First-principles data

When CdAl2O4 [Imma] (+3% biaxial strain in the (001) plane) is calculated with HSE06, the longest Al bond length in the first coordination shell is 2.104 Å and the strain perpendicular to the (001) plane is -2.631 %.
We ran vdW-DF3-opt2 on VZnGa2 [I-4m2, No. 119] (ε_[001] = -1.2%, uniaxial) and found that its DOS near EF (about ±0.2 eV) is 0.522 states/eV per atom, its average Fermi velocity is 3.512 10⁵ m/s, its energy relative to the unstrained structure is 1.274 meV per atom and its uniaxial stress (tension positive) is -2.350 GPa.
When ScB2N3 [P63/m, No. 176] is calculated with r²SCAN+SOC, the calculated bandgap is 1.78 eV.
We ran LDA on D019 Fe3Ge (ε_[0001] = -1.2%, uniaxial) and found that its DOS near EF (about ±0.2 eV) is 1.063 states/eV per atom, its spin polarization P close to the Fermi level is -21.78 % and its largest atomic spin magnetic moment is 1.926 μB. Experiment gives unstrained Fe3Ge (hexagonal kagome, Mn3Sn type, P63/mmc) an ordered moment of 2 μB (for Fe).
We ran optB88-vdW on Sc2SbS [R-3m] and found that its ΔHf is -1.54 eV atom⁻¹.
We ran r2SCAN on YLuO3 [Pnma, No. 62] and found that its hole effective mass mh* harmonically averaged over directions is 1.010 m_e.
We ran r²SCANh on Na2HfF6 [Immm, No. 71] and found that its calculated bandgap is 8.22 eV.
We ran PBEsol on PbSnSeTe [Pmm2, No. 25] (+1.2% biaxial strain parallel to (001)) and found that its calculated bandgap is 0.00 eV.